crystal; space group; method; atomic volume [Å3/atom]; experimental value
barium scandium tin telluride BaSc8Sn2Te8; P2/m; DFT (r2SCAN); 29.4; -
magnesium gallium sulfide Mg2Ga3S6; P1; hybrid DFT (HSE06); 23.5; -
Ti-Cu-Au compound Ti4CuAu3; Pmm2; DFT (r2SCAN); 16.2; -
barium chromium oxide Ba3Cr2O8; C2; r2SCAN+U; 15.7; Ba3Cr2O8 (R-3m): volume = 15.74 Å³/atom (diffraction)
U2B2O8(SeO3); P-1; r2SCAN+D4; 14.4; -
cobalt palladium telluride CoPd5Te4; C2; DFT (r2SCAN); 21.0; -
InSbO2F4; C2/m; r2SCAN+rVV10; 14.0; -
magnesium zinc tin oxide MgZnSnO4; P4_122; DFT (r2SCAN); 11.4; -
Na3In2AlTe6; I-42d; r2SCAN+rVV10; 35.8; -
KAsTeO6; Imma; DFT (r2SCAN); 12.9; -
Zn16Sn7TeO32; C2/m; r2SCANh; 11.6; -
barium aluminum tantalum oxide Ba2AlTaO6; Fm-3m; r2SCAN+rVV10; 12.6; -